First-principles data

Q: What does DFT (PBEsol) give for Ge<sub>6</sub>S<sub>5</sub>Se (P-3m1)?
A: The V/N is 19.4 Å^3/atom.

Task: estimate the DFT (PBE) result for NbV<sub>6</sub>Ru<sub>6</sub>B<sub>8</sub> (P6/m).
Answer: largest atomic spin magnetic moment 0.000 μ_B

Task: estimate the DFT (PBEsol) result for MnCuB<sub>8</sub> (C2/m) (pressure: 1.5 GPa).
Answer: maximum first-shell Cu–neighbour separation r<sub>max</sub> 2.335 angstrom and volume change -0.669 %

Task: estimate the DFT (r2SCAN) result for Hf<sub>2</sub>WSiC<sub>4</sub> (P3m1) (pressure: 6 GPa).
Answer: V/N 13.3 Å^3/atom

Experiment gives unstrained SrCoO3 (Pm-3m) a volume of 11.23 Å³/atom (diffraction).
Q: What does SevenNet-l3i5 (machine-learned potential) give for cubic perovskite strontium cobaltate ((111) in-plane biaxial strain of -2%)?
A: The V/N is 11.3 Å^3/atom.

Task: estimate the DFT (PBEsol) result for Cd<sub>6</sub>Se<sub>5</sub>Te (R3) (ε = +3% along [0001], all other strain components zero).
Answer: electron effective mass m* 0.05 m0

Task: estimate the DFT (r2SCAN) result for In<sub>2</sub>Au<sub>2</sub>O<sub>3</sub>S<sub>3</sub> (C2).
Answer: electron effective mass m* 0.51 m0

Q: What does DFT (PBEsol) give for Hf<sub>2</sub>TiN<sub>2</sub>O (I4/mmm) (pressure: 4 GPa)?
A: The a is 3.121 angstrom, the unit cell dimension c is 13.10 angstrom, the ρ is 11.69 g/cc, the mean nearest-neighbour distance is 2.163 angstrom, the min. N–1NN distance is 2.151 angstrom and the maximum first-shell N–neighbour separation r<sub>max</sub> is 2.223 angstrom.

Task: estimate the PET-OMat-S+D3(BJ) (machine-learned potential) result for ordered Sc<sub>0.5</sub>In<sub>0.5</sub>N (R-3m) ((0001) in-plane biaxial strain of +0.8%).
Answer: strain energy E<sub>s</sub> 1.902 meV/atom and mean in-plane stress σ<sub>∥</sub> (positive = tensile) 3.152 GPa

Task: estimate the DFT (PBE) result for HfPtSi<sub>2</sub> (Pmc2<sub>1</sub>) ((010) in-plane biaxial strain of -3.6%).
Answer: N(E) within ~0.2 eV of E<sub>F</sub> 0.443 states/eV per atom, strain energy E<sub>s</sub> 24.25 meV/atom and mean in-plane stress σ<sub>∥</sub> (positive = tensile) -6.931 GPa

Task: estimate the DFT (PBEsol) result for MnPtNi<sub>6</sub> (P4/mmm).
Answer: V/N 11.3 Å^3/atom

Task: estimate the PET-OMat-S (machine-learned potential) result for InNbC2 (P63mc) (-1.2% biaxial strain in the (11-20) plane).
Answer: V/N 15.5 Å^3/atom

In the lab, Ga0.5In0.5P (alloy, F-43m) shows a band gap of 1.85 eV (direct).
Q: What does DFT (PBEsol) give for InGaP2 (P3m1)?
A: The calculated smallest valence-to-conduction band gap at the same k-point is 0.606 eV.

Q: What does DFT (PBEsol) give for Ru2Ni (P-62m)?
A: The N(E) within ~0.2 eV of E<sub>F</sub> is 1.147 states/eV per atom, the free-carrier plasma energy averaged over all directions is 4.751 eV, the ω<sub>p</sub> (basal plane) is 4.451 eV, the unscreened plasma frequency along c is 5.301 eV, the direction-averaged ρλ is 6.927 10⁻¹⁶ Ω m² and the ρλ perpendicular to the c-axis is 8.006 10⁻¹⁶ Ω m².

Task: estimate the DFT (r2SCAN) result for Zn<sub>2</sub>HfSnO<sub>6</sub> (R3) ([0001], [11-20] shear strain component = +4.5%).
Answer: electron effective mass m* 0.30 m0

Task: estimate the r2SCAN+rVV10 result for MnCrGa<sub>2</sub> (Fm-3m).
Answer: total magnetic moment per atom 1.16 μB per atom

Task: estimate the DFT (PBE) result for layered perovskite distrontium titanate (pressure: 4 GPa).
Answer: Hill-averaged shear modulus G<sub>H</sub> 79.67 GPa, Hill Young's modulus E<sub>H</sub> 201.9 GPa, elastic stiffness c11 267.9 GPa, elastic stiffness c12 73.61 GPa and elastic stiffness c13 89.45 GPa

Task: estimate the DFT (PBEsol) result for ordered Ge<sub>0.25</sub>Si<sub>0.75</sub>O<sub>2</sub> (C2) (uniaxial [010] strain of -0.5%).
Answer: V/N 14.7 Å^3/atom

In the lab, unstrained CuGaSe2 (chalcopyrite, I-42d) shows a band gap of 1.7 eV.
Q: What does HSEsol give for chalcopyrite CGSe (uniaxial [110] strain of -0.5%)?
A: The calculated E<sub>gap</sub> is 1.28 eV.

Q: What does DFT (PBEsol) give for ordered Ge<sub>0.5</sub>Si<sub>0.5</sub>O<sub>2</sub> (Imm2) (pressure: 2.5 GPa)?
A: The V/N is 17.4 Å^3/atom.

When RbI (NaCl structure, Fm-3m) at ambient pressure is measured, the bulk modulus is 11.08 GPa (298 K, from single-crystal elastic constants).
Q: What does PET-MAD-S 1.6 (machine-learned potential) give for RbI (P63/mmc) (at 1 GPa)?
A: The B<sub>0</sub> is 15 GPa.

Q: What does HSE06@PBE give for MgSnGe2N4 (Cm)?
A: The calculated smallest valence-to-conduction band gap at the same k-point is 2.164 eV.

Task: estimate the LAK result for Ta<sub>2</sub>V<sub>2</sub>TiC<sub>5</sub> (I4/mmm) (remark: doubtful: it includes the strain energy of another functional's geometry).
Answer: enthalpy of formation -0.64 eV/atom

Q: What does DFT (PBE) give for Ce2SnS5 (Pbam) (+1% biaxial strain in the (100) plane) (remark: doubtful)?
A: The N(E) within ~0.4 eV of E<sub>F</sub> is 1.126 states/eV per atom and the near-E<sub>F</sub> spin polarization is 72.51 %.

Task: estimate the DFT (PBEsol) result for ordered Ge<sub>0.7</sub>Si<sub>0.3</sub> (Imm2).
Answer: hole effective mass (harmonic mean over directions) 0.100 m0

Task: estimate the PET-OMAD-S+D3(BJ) (machine-learned potential) result for GaBSb2 (P-4m2).
Answer: V/N 22.0 Å^3/atom

Task: estimate the DFT (PBEsol) result for nickelous oxide (NiO) (P4<sub>2</sub>/mmc) (ε = +2% along [100], all other strain components zero).
Answer: frequency of the lowest Γ-point optical mode (negative values denote imaginary frequencies) 211.1 cm-1

Q: What does DFT-LDA give for Y<sub>3</sub>Pd<sub>4</sub> (R-3) (uniaxial [0001] strain of +1.5%)?
A: The V/N is 19.4 Å^3/atom.

Q: What does WC give for ZrOs (Pm-3m)?
A: The N(E) within ~0.2 eV of E<sub>F</sub> is 0.206 states/eV per atom and the average v<sub>F</sub> is 9.333 10⁵ m/s.

Q: What does rev-vdW-DF2 give for VSn<sub>2</sub>S<sub>6</sub> (P-3m1) (pressure: 3 GPa)?
A: The volume change is -6.995 %.

Task: estimate the DFT (PBE) result for A15-type V<sub>3</sub>Ge (uniaxial [001] strain of -0.75%).
Answer: ρ 6.936 g/cc, mean nearest-neighbour distance 2.437 angstrom, min. Ge–1NN distance 2.654 angstrom, maximum first-shell Ge–neighbour separation r<sub>max</sub> 2.666 angstrom and mean strain normal to the load axis 0.280 %

Q: What does DFT (PBEsol) give for CsRbSnBr<sub>2</sub>Cl<sub>4</sub> (I-4m2)?
A: The calculated E<sub>gap</sub> is 1.92 eV.